Calculations on the In0.375Ga0.625As0.8125Sb0.1875/AlAsSb (Sb fraction 0.75) interface, pseudomorphic on InP(001) with HSE06 + SOC yield an electron barrier from the first layer into the second of 0.769 eV, a hole barrier from the first layer into the second of -0.0108 eV, a calculated first layer's gap of 0.505 eV and a calculated second layer's gap of 1.26 eV. With r²SCAN+rVV10, we obtain for a tetragonal BaNb7O9(001)/orthorhombic IrSi(101) stack a work of separation of 1.43 J/m², a shortest distance across of 1.86 Å and a contact potential of -2.07 eV. With HSE06 + SOC, we obtain for the InGaAs (In fraction 0.0625)/InAlP (In fraction 0.1875) interface, pseudomorphic on GaAs(001) an electron barrier from the first layer into the second of -0.0508 eV, a hole barrier from the first layer into the second of 0.898 eV, a calculated first layer's gap of 1.19 eV and a calculated second layer's gap of 2.04 eV. With r²SCAN+rVV10 with HSE06 band edges, we obtain for the tetragonal WSi2(110)/cubic SiGe(110) interface (remark: this method failed a lab check: a barrier's change between two metals on one substrate) an electron barrier of 0.796 eV and a hole barrier of 0.213 eV. With r²SCAN+rVV10, we obtain for a cubic ScAs(100)/TaN(10-10) (P-6m2) stack a work of separation of 0.911 J/m², a shortest distance across of 1.95 Å and a contact potential of -1.13 eV. Calculations on an α-GaF3(01-12)/rhombohedral CdCN2(01-12) stack with r²SCAN+rVV10 yield a work of separation of 0.798 J/m², a shortest distance across of 2.01 Å and an interface dipole of 2.76 eV. With r²SCAN+rVV10 with HSE06 band edges, we obtain for the ε-GaSe(0001)/rhombohedral Bi2GeTe4(0001) heterointerface a valence offset (film less substrate) of -0.315 eV and a conduction offset (film less substrate) of 1.12 eV. Calculations on BaSnO3/BaZr0.25Sn0.75O3 on BaSnO3(001) with a dielectric-dependent hybrid + SOC yield a hole barrier from the first layer into the second of 0.0177 eV, a calculated first layer's gap of 3.03 eV and a calculated second layer's gap of 4.71 eV. Calculations on the MgAl2S4/HfNCl vdW heterojunction with r²SCAN+rVV10 with HSE06 band edges yield an electron barrier from the lower sheet into the upper of 1.19 eV. Calculations on the cubic Ta3Al2C(100)/NaCl-type KI(100) interface with r²SCAN+rVV10 with HSE06 band edges (remark: this method failed a lab check: a barrier's change between two metals on one substrate) yield an electron barrier of 1.48 eV and a hole barrier of 3.23 eV. With r²SCAN+rVV10 with HSE06 band edges, we obtain for the cubic NaF(100)/orthorhombic GeAsSe(001) heterointerface a valence offset (film less substrate) of -2.54 eV and a conduction offset (film less substrate) of 4.02 eV. With r²SCAN+rVV10 with HSE06 band edges, we obtain for the trigonal MgCl2(0001)/trigonal Ge2Sb2Te5(0001) heterointerface a valence offset (film less substrate) of -4.35 eV and a conduction offset (film less substrate) of 2.32 eV. With DFT (r2SCAN), we obtain for V4N (P3121, #152) a shear modulus of 64 GPa and a Young's modulus of 176 GPa. Calculations on the InGaAs (In fraction 0.875)/InAsP (P fraction 0.9375) interface, pseudomorphic on GaSb(001) with HSE06 + SOC yield an electron barrier from the first layer into the second of 0.442 eV, a hole barrier from the first layer into the second of 0.240 eV, a calculated first layer's gap of 0.218 eV and a calculated second layer's gap of 0.901 eV. With HSE06 + SOC, we obtain for In0.6875Ga0.3125As/In0.1875Al0.75Ga0.0625As0.4375Sb0.5625 on In0.75Al0.25As(001) an electron barrier from the first layer into the second of 1.22 eV, a hole barrier from the first layer into the second of -0.116 eV, a calculated first layer's gap of 0.405 eV and a calculated second layer's gap of 1.50 eV. In the lab, the interface of Al2O3 with Ga2O3 shows a valence band offset of 0.86 eV (Al2O3's edge is the higher, single crystal, Al2O3 by PVD, XPS Kraut method). In the lab, the interface of Al2O3 with Ga2O3 (β) shows a conduction band offset of 1.5 eV (in size, (-201) face, Al2O3 by plasma-enhanced ALD, n-type Ga2O3). With r²SCAN+rVV10 with HSE06 band edges, we obtain for the rhombohedral Ga2O3(0001)/rhombohedral Al2O3(0001) heterointerface a valence offset (film less substrate) of -0.00235 eV and a conduction offset (film less substrate) of -3.56 eV. Calculations on the cubic SrS(100)/kesterite-type Cu2ZnGeTe4(001) heterointerface with r²SCAN+rVV10 with HSE06 band edges yield a valence offset (film less substrate) of -1.25 eV and a conduction offset (film less substrate) of 1.77 eV. Calculations on FeMnB2 (I41md, #109) with DFT (r2SCAN) yield a shear modulus of 183 GPa and a Young's modulus of 439 GPa. With r²SCAN+rVV10, we obtain for Fm-3m Au(111) on Pna21 MgGeN2(100) (remark: this method failed a lab check: work of separation) a work of separation of 1.57 J/m². With r²SCAN with hybrid band edges, we obtain for the a-Al0.7Nb0.3O1.8/GaN insulator-semiconductor interface (remark: a learned potential made the glass; this method failed a lab check: barrier for electrons) an electron barrier of 1.50 eV. Calculations on single-layer antimonene contacted by NbC(100) with r²SCAN+rVV10 yield a unrelaxed work of separation of 0.677 J/m², a spacing of 2.97 Å, a work function of the contact of 3.69 eV and a change of vacuum level on adding the sheet of 0.194 eV. Calculations on a monoclinic As2S3(010)/tetragonal MnF2(100) stack with r²SCAN+rVV10 yield a work of separation of 0.276 J/m², a shortest distance across of 2.80 Å and an interface dipole of -0.504 eV. In experiments on B2F4 (P21/c), the volume is 14.07 Å³/atom (diffraction). Calculations on diboron tetrafluoride (P21/c, #14) with r²SCAN+rVV10 yield a volume of 12 Å³ per atom. Calculations on a hexagonal Ru(10-11)/B2 TlCl(110) stack with r²SCAN+rVV10 yield a shortest distance across of 2.41 Å and an interface dipole of 0.740 eV. Calculations on a tetragonal MgF2(100)/trirutile ZnSb2O6(100) stack with r²SCAN+rVV10 yield a work of separation of 2.14 J/m², a shortest distance across of 1.98 Å and an interface dipole of -0.121 eV. With DFT (r2SCAN), we obtain for B2 PdMg a formation energy of -0.7 eV per atom. With r²SCAN+rVV10 with HSE06 band edges, we obtain for the t-ZrO2(001)/orthorhombic Ta3I7(001) heterointerface a valence offset (film less substrate) of -2.87 eV and a conduction offset (film less substrate) of 1.58 eV. With r²SCAN+rVV10 with HSE06 band edges, we obtain for the Pd(111)–corundum-structured Al2O3(01−12) interface an electron barrier of 4.61 eV. Calculations on indium tellurate (P321, #150) with derived from HSE06 and from an estimate of the branch point (r²SCAN) yield a shifted height of the branch point above the conduction-band bottom of 0.47 eV. With HSE06 + SOC, we obtain for the AlGaN (Al fraction 0.25)/AlN interface, pseudomorphic on Al0.625Ga0.375N(0001) an electron barrier from the first layer into the second of 1.12 eV, a calculated first layer's gap of 3.82 eV and a calculated second layer's gap of 5.43 eV. With r²SCAN+rVV10, we obtain for a cubic MgAl2O4(111)/trigonal GeO2(10-10) stack a shortest distance across of 1.82 Å. With r²SCAN+rVV10, we obtain for a hexagonal Ru(0001)/hexagonal BeO(11-20) stack, coincidence cell 4 a shortest distance across of 2.23 Å and an interface dipole of 0.973 eV.